Computed values

When Zn4CdS5 in I-4m2 is calculated with r2SCAN meta-GGA (remark: without LO-TO splitting), the highest phonon wavenumber at q = 0 (without LO–TO splitting) is 332 cm-1.
We ran optPBE-vdW on 3R-niobium diselenide (remark: without LO-TO splitting) and found that its highest phonon wavenumber at q = 0 (without LO–TO splitting) is 268 cm-1.
When ScAuSe2 in P-3m1 is calculated with MACE-MPA-0+D3(BJ) (machine-learned potential) (remark: without LO-TO splitting), the highest phonon wavenumber at q = 0 (without LO–TO splitting) is 207 cm-1.
When NaIF6 in R-3 is calculated with r2SCAN+D3(BJ)-ATM (remark: without LO-TO splitting), the highest phonon wavenumber at q = 0 (without LO–TO splitting) is 573 cm-1.
We ran DFT (PBEsol) on Cd2Zn2S3Se in Pm (on the lattice of Mg2Zn2S3Se) (remark: without LO-TO splitting) and found that its highest phonon wavenumber at q = 0 (without LO–TO splitting) is 334 cm-1.
We ran DFT (PBEsol) on Cu4Pt in C2/m (remark: doubtful: it relaxed to a cell whose proportions differ from the given one's by over 8%; without LO-TO splitting) and found that its highest phonon wavenumber at q = 0 (without LO–TO splitting) is 229 cm-1.
We ran r2SCAN meta-GGA on Ti2Co3NiAl6 in I4mm (at 1.5 GPa) (remark: without LO-TO splitting) and found that its highest phonon wavenumber at q = 0 (without LO–TO splitting) is 395 cm-1.
When Ga7P2AsSb4 in R3m is calculated with DFT (PBEsol) (remark: without LO-TO splitting), the highest phonon wavenumber at q = 0 (without LO–TO splitting) is 344 cm-1.
When K2CdBr2Cl2 in C2/m (-0.75% biaxial strain in the (001) plane) is calculated with r2SCAN meta-GGA (remark: without LO-TO splitting), the highest phonon wavenumber at q = 0 (without LO–TO splitting) is 232 cm-1.
When Mg3GeSe4 in I-42m (on the lattice of Mg3SnSe4) is calculated with r2SCAN meta-GGA (remark: without LO-TO splitting), the highest phonon wavenumber at q = 0 (without LO–TO splitting) is 268 cm-1.
We ran r2SCAN meta-GGA on BaPdCdGa in R3m (on the lattice of BaPdInGa) (remark: without LO-TO splitting) and found that its highest phonon wavenumber at q = 0 (without LO–TO splitting) is 172 cm-1.
When AgInSn in P42/mmc is calculated with HSE06 hybrid DFT (remark: without LO-TO splitting), the highest phonon wavenumber at q = 0 (without LO–TO splitting) is 146 cm-1.
When double perovskite LiLa2NbO6 (+4.5% shear strain between [001] and [010]) is calculated with PET-OMAD-S+D3(BJ) (machine-learned potential) (remark: without LO-TO splitting), the highest phonon wavenumber at q = 0 (without LO–TO splitting) is 681 cm-1.
We ran r2SCAN meta-GGA on In3AlPSb3 in Amm2 (on the lattice of In3AlAsSb3) (remark: without LO-TO splitting) and found that its highest phonon wavenumber at q = 0 (without LO–TO splitting) is 315 cm-1.
When BaSb2Al2O7 in R32 (-1.2% uniaxial strain along [11-20]) is calculated with DFT (PBEsol) (remark: without LO-TO splitting), the highest phonon wavenumber at q = 0 (without LO–TO splitting) is 970 cm-1.
We ran SevenNet-0 (machine-learned potential) on Mo6B3C in Amm2 (-1.5% biaxial strain in the (001) plane, other dimensions held) (remark: without LO-TO splitting) and found that its highest phonon wavenumber at q = 0 (without LO–TO splitting) is 669 cm-1.
When MgMoN2 in P63/mmc (+2.25% shear strain between [0001] and [11-20]) is calculated with DFT (PBEsol) (remark: without LO-TO splitting), the highest phonon wavenumber at q = 0 (without LO–TO splitting) is 784 cm-1.
We ran DFT-LDA on AgAl3 in Pmmm (remark: without LO-TO splitting) and found that its highest phonon wavenumber at q = 0 (without LO–TO splitting) is 301 cm-1.
We ran SG4 on NbPt in Pmma (-0.8% uniaxial strain along [001]) (remark: without LO-TO splitting) and found that its highest phonon wavenumber at q = 0 (without LO–TO splitting) is 222 cm-1.
When Ca2La4Pd3Pt3 in I4/mmm is calculated with DFT (PBEsol) (remark: without LO-TO splitting), the highest phonon wavenumber at q = 0 (without LO–TO splitting) is 204 cm-1.
When GeRu2O6 in P-31m is calculated with HSEsol (remark: doubtful; without LO-TO splitting), the highest phonon wavenumber at q = 0 (without LO–TO splitting) is 706 cm-1.
When CaPdNiP2 in I-4m2 (+3.6% uniaxial strain along [001], other dimensions held) is calculated with HSE06 hybrid DFT (remark: without LO-TO splitting), the highest phonon wavenumber at q = 0 (without LO–TO splitting) is 367 cm-1.
When In2Pb in C2/m is calculated with r2SCAN meta-GGA (remark: without LO-TO splitting), the highest phonon wavenumber at q = 0 (without LO–TO splitting) is 96 cm-1.
When In5Al2Sb7 in R3m is calculated with r2SCAN meta-GGA (remark: without LO-TO splitting), the highest phonon wavenumber at q = 0 (without LO–TO splitting) is 316 cm-1.
Measurements on unstrained RbBrF6 (R-3) find a highest zone-centre phonon of 564 cm⁻¹ (powder, Raman spectroscopy at room temperature). We ran DFT (PBEsol) on RbBrF6 in R-3m (+3% biaxial strain in the (10-10) plane, other dimensions held) (remark: without LO-TO splitting) and found that its highest phonon wavenumber at q = 0 (without LO–TO splitting) is 552 cm-1.
When ZrIr2Ga in I4/mmm (on the lattice of TiIr2Ga) is calculated with DFT (PBEsol) (remark: without LO-TO splitting), the highest phonon wavenumber at q = 0 (without LO–TO splitting) is 274 cm-1.
We ran r2SCAN meta-GGA on TaNb2Bi3 in I41md (remark: without LO-TO splitting) and found that its highest phonon wavenumber at q = 0 (without LO–TO splitting) is 207 cm-1.
When Ir2Si in Fm-3m is calculated with r2SCAN meta-GGA (remark: without LO-TO splitting), the highest phonon wavenumber at q = 0 (without LO–TO splitting) is 386 cm-1.
When CuAgCdSiTe4 in I-4 is calculated with PET-OMat-S (machine-learned potential) (remark: without LO-TO splitting), the highest phonon wavenumber at q = 0 (without LO–TO splitting) is 332 cm-1.
We ran DFT (PBEsol) on W2MoPt in P4/mmm (remark: without LO-TO splitting) and found that its highest phonon wavenumber at q = 0 (without LO–TO splitting) is 223 cm-1.
When YNbN2 in P63/mmc (+4.5% biaxial strain in the (0001) plane) is calculated with HSE06 hybrid DFT (remark: without LO-TO splitting), the highest phonon wavenumber at q = 0 (without LO–TO splitting) is 662 cm-1.
When ordered InSe0.75S0.25 in R3m (at 0.5 GPa) is calculated with HSE06+D3(BJ) (remark: without LO-TO splitting), the highest phonon wavenumber at q = 0 (without LO–TO splitting) is 280 cm-1.